Computed values

| Compound | Symmetry | System | measured | Method | Remark | Result |
|---|---|---|---|---|---|---|
| Ba2O5Y2 | C2/m, no. 12 | - | - | PBEsol | - | modulus of rigidity (Hill average) 43.81 GPa; aggregate Young's modulus Y (VRH) 115.8 GPa; Hill-averaged Poisson ratio 0.322; longitudinal sound velocity vl (polycrystalline) 5.362 km s⁻¹; polycrystalline transverse sound velocity 2.749 km s⁻¹ |
| cubic potassium zinc fluoride | - | P = 15 GPa | - | HISS | - | computed E_gap 7.92 eV |
| ZrO2 | C2/m | - | ZrO2 (P21/c): volume = 11.73 Å³/atom (298 K, diffraction) | AM05 | - | V/N 14.8 Å³ per atom |
| BaMgO2 | P4/nmm, no. 129 | - | - | MACE-MPA-0+D3(BJ) (machine-learned potential) | doubtful: the cell is unstable against strain in DFT | c11 86.99 GPa; c12 170.7 GPa; c13 35.86 GPa; c33 152.1 GPa; c44 35.88 GPa |
| HfO8Sr6 | Fm-3m, no. 225 | - | - | HSE06 | - | computed E_gap 5.12 eV |
| BaGaHgPd | R3m, no. 160 | - | - | WC | - | computed E_gap 0.00 eV |
| AlCoIrTi | F-43m, no. 216 | - | - | WC | - | Fermi-surface average of vF 3.397 10⁵ m/s; highest spin magnetic moment among all atomic sites 0.915 μB |
| As2K3Na6P | Immm, no. 71 | ε_biax = +1.5% in the (010) plane | - | PET-OMat-S (machine-learned potential) | - | strain-induced change in total energy 1.172 meV atom⁻¹; half-trace of the in-plane stress tensor (compression negative) 0.494 GPa |
| CsIrSe2 | R-3m, no. 166 | - | - | PBEsol | - | c13 37.34 GPa; c33 77.96 GPa; c44 33.37 GPa; Hill-averaged Poisson ratio 0.263; longitudinal sound velocity vl (polycrystalline) 3.696 km s⁻¹; polycrystalline transverse sound velocity 2.095 km s⁻¹ |
| Pt | Fm-3m | - | - | LDA | - | DOS within ~0.4 eV of EF 1.484 states/eV per atom |
| AgAl2NaS4 | I-4, no. 82 | - | - | r2SCAN | - | lowest zone-center optical phonon frequency (negative if imaginary) 59.84 1/cm |
| Mg3O5Zn2 | I4/mmm, no. 139 | P = 3 GPa | - | HSE06 | - | computed smallest valence-to-conduction band gap at the same k-point 5.016 eV |
| CoIr2Ta | I-4m2, no. 119 | - | - | r2SCAN | - | lowest zone-center optical phonon frequency (negative if imaginary) 110.5 1/cm |
| KLi2BiS4 | I-42m | - | - | r2SCAN+D4 | - | harmonic average of the effective mass of holes over crystal directions 3.168 m_0 |
| dicopper tin trisulfide | Imm2, no. 44 | P = 3 GPa | - | PBEsol | - | lowest zone-center optical phonon frequency (negative if imaginary) 60.70 1/cm |
| AgBr3Cl3Na2Tl | P1, no. 1 | - | - | r2SCAN+SOC | - | V/N 27.4 Å³ per atom |
| Hg3Te5Zn2 | Imm2, no. 44 | - | - | r2SCAN | doubtful: the gap is so narrow that the bands may be inverted | effective mass of electrons 0.03 m_0 |
| SrTa2O6 | C2/m | +1.2% shear strain between [100] and [010] | unstrained SrTa2O6 (orthorhombic, Pnma): band gap = 4.4 eV | HSE06 | - | computed smallest valence-to-conduction band gap at the same k-point 5.832 eV; strain-induced change in total energy 0.324 meV atom⁻¹; τ 0.589 GPa |
| LiNbOsSn | F-43m, no. 216 | - | - | PBEsol | - | computed smallest valence-to-conduction band gap at the same k-point 1.356 eV |
| Sn2TaSe4Te2 | C2/m | - | - | rVV10 | without LO-TO splitting | highest-frequency Γ mode without LO–TO splitting 192 1/cm |
| NiAgIn4 | P4/mmm | at 3 GPa | - | r2SCAN | - | DOS within ~0.2 eV of EF 0.344 states/eV per atom |
| GeNa2SnTe4 | Fmm2, no. 42 | - | - | MACE-MPA-0 (machine-learned potential) | - | lowest zone-center optical phonon frequency (negative if imaginary) 22.82 1/cm |
| Ba4HIN2 | R-3m, no. 166 | - | - | DSH | - | computed E_gap 2.76 eV |
| In4Bi3N | P-43m | - | - | vdW-DF-cx | - | V/N 31.9 Å³ per atom |